{"formula": "Hg3STe2", "sg": "Imm2", "xc": "PBEsol", "lowest optical phonon at the zone centre (negative if imaginary) [cm⁻¹]": 19.88}
{"formula": "MnBeSe2", "sg": "I-42d", "xc": "BEEF-vdW", "remark": "not the ground state", "hole mass (harmonic mean over directions) [m_e]": 0.435, "largest spin moment on one atom [μB]": 4.342}
{"formula": "BaBi2HfO6", "sg": "R3", "case": "[0001], [1-100] shear strain component = +2.25%", "xc": "r2SCAN", "remark": "doubtful", "mean electron mass [m_e]": 0.85}
{"formula": "Mn5C3", "sg": "I4/mcm", "case": "with the lattice vectors of Mn5B3", "xc": "r2SCAN", "remark": "doubtful: a control may not isolate what it is meant to, or may not be quite as described", "net moment [μB/atom]": 1.4}
{"formula": "GaBSb2", "sg": "P-4m2", "xc": "RPA@r²SCAN", "energy of formation [eV/atom]": 0.2}
{"formula": "Sn3GeSi2", "sg": "I-4m2", "xc": "GFN1-xTB (tight binding)", "volume [Å³/atom]": 28}
{"formula": "CO2", "sg": "Pnma", "case": "P = 2 GPa", "xc": "rVV10", "volume [Å³/atom]": 12, "observed": "CO2 (Pa-3) at ambient pressure: volume = 14.82 Å³/atom (150 K, diffraction)"}
{"formula": "SnMo3SSe7", "sg": "Pm", "xc": "r²SCAN+D3(BJ)", "mean distance from the Sn site to its 6 nearest neighbours [Å]": 2.682}